Calculated properties

crystal	space group	case	theory	remark	result	measured
NaMgAs	P4/nmm	-	PET-OMAD-S (machine-learned potential)	-	volume 23 Å^3/atom	volume 23.26 Å³/atom (diffraction)
6H-carborundum	-	-	GGA-PBE	-	calculated direct gap Eg,dir 3.183 eV	SiC (cubic, F-43m): smallest direct gap 6.0 eV (300 K)
LiInS2	P3m1	-	GGA-PBE	-	volume 23 Å^3/atom	LiInS2 (Pna21): volume 22.43 Å³/atom (diffraction)
ScAl	#227	-	GGA-PBEsol	doubtful	density of states N(E) averaged over approximately EF ± 0.2 eV 1.246 states/eV per atom	-
Ge₄SSe₃	#6	(001) plane strained biaxially by -0.8%	LDA	-	calculated electronic band gap 0.5 eV	GeS0.25Se0.75 (alloy, Pnma): band gap 1.27 eV (nanostructure, diffuse reflectance)
MnPd₂Ni	#25	-	PET-OMat-S (machine-learned potential)	-	lowest optical phonon frequency at Γ (imaginary shown as negative) 115.7 cm⁻¹	-
gallium sesquiselenide (Ga₂Se₃)	#166	-	vdW-DF-C09	-	density of states N(E) averaged over approximately EF ± 0.2 eV 0.188 states/eV per atom	-
LuGa₂AlSe₆	#146	-	r²SCAN	-	volume 23 Å^3/atom	-
Sn₂FeNbO₆	#25	-	rev-vdW-DF2	-	largest local magnetic moment (spin contribution) 3.879 μ_B	-
HfSi₂O₆	#21	(100)-plane biaxial strain: -2.4%, cell clamped out of plane	GGA-PBE	-	⟨dNN⟩ 1.657 Å; minimum first-shell coordination distance d_min of Hf 1.936 Å; longest center-to-vertex distance in the Hf coordination polyhedron 1.936 Å	-
Ti₂TaHfSi₄	#47	(001) plane strained biaxially by -1%	GGA-PBEsol	-	volume 15 Å^3/atom	-
indium(II) sulfide (InS)	#160	-	PBE+D3(BJ)	-	volume 26 Å^3/atom	InS (Pnnm): volume 23.29 Å³/atom (diffraction)
CsCu₂Cl₃	#63	-	SevenNet-0+D3(BJ) (machine-learned potential)	doubtful: it relaxed to a cell whose proportions differ from the given one's by over 8%	volume 25 Å^3/atom	volume 26.32 Å³/atom (diffraction)
Cs₂TaNbO₆	#123	-	GGA-PBEsol	-	single-crystal elastic constant C33 368.5 GPa; single-crystal elastic constant C44 115.4 GPa; Poisson's ratio νH in the Hill approximation 0.229; polycrystalline P-wave velocity 6.773 km/s; polycrystalline shear wave velocity 4.013 km/s; Debye temperature from elastic constants 552.1 K	-
SnCdS₂	#123	-	r²SCAN	-	crystal density 5.499 g/cm3; ⟨dNN⟩ 2.811 Å; cell parameter a 3.982 Å; unit-cell edge length c 5.622 Å; average nearest-neighbor distance at the 6-coordinate Cd site 2.814 Å	-
SiGe	P63/mmc	-	SCAN	-	bulk modulus B0 83 GPa	-
ScGa2AlN4	Pm	-	GGA-PBEsol	doubtful	reciprocal of the direction-averaged inverse hole effective mass 2.401 m_0	-
Hg₂Zn₃SeTe₄	#44	(001) plane strained biaxially by -1.5%	LDA	-	volume 28 Å^3/atom	-
Ge2YGaTe5	R3m	-	rev-vdW-DF2	-	volume 29 Å^3/atom	-
Ge4Si5C5	Cm	-2.4% uniaxial strain along [100]	LDA	-	density of states N(E) averaged over approximately EF ± 0.4 eV 0.100 states/eV per atom	-
Ru₃Pt	#44	-	SCAN	-	density of states N(E) averaged over approximately EF ± 0.2 eV 1.021 states/eV per atom; average band velocity magnitude at EF 4.099 10⁵ m/s	-
MgZnPF	#187	-	GGA-PBEsol	doubtful	lowest optical phonon frequency at Γ (imaginary shown as negative) -46.42 cm⁻¹	-
Pt₃Al₄	#12	-	AM05	-	calculated electronic band gap 0.0 eV	-
CrNbCSi	#160	(0001) plane strained biaxially by -0.8%	r²SCAN	-	total magnetic moment per atom 0.5 μB per atom	-
lanthanum orthotantalate (LaTaO₄)	#115	in the unit cell of LuTaO₄	GGA-PBEsol	doubtful	calculated direct gap Eg,dir 1.591 eV	-
HfSi₅N₈	#6	(001) plane strained biaxially by +2.4%	GFN1-xTB (tight binding)	doubtful	electron band mass 5.12 m_0	-
ScAlN₂	#156	-	GGA-PBE	-	single-crystal elastic constant C33 196.5 GPa; single-crystal elastic constant C44 67.25 GPa	-
W₂PtReS₈	#156	-	rVV10	-	formation energy from the elements -0.5 eV/atom	-
tantalum(III) nitride (TaN)	#194	-	GGA-PBEsol	-	density of states N(E) averaged over approximately EF ± 0.2 eV 0.170 states/eV per atom; average band velocity magnitude at EF 4.371 10⁵ m/s	-
ZnIn2Te4	I-4	+1% biaxial strain in the (001) plane, other dimensions held	LDA	-	E_strain 1.389 meV/atom; ⟨σ∥⟩ (tension positive) 0.718 GPa	-
InAl₅N₆	#156	(0001) plane strained biaxially by -1.6%	LDA	-	volume 11 Å^3/atom	-
L12 NiPt3	Pm-3m	-	LDA	doubtful	average band velocity magnitude at EF 2.938 10⁵ m/s	-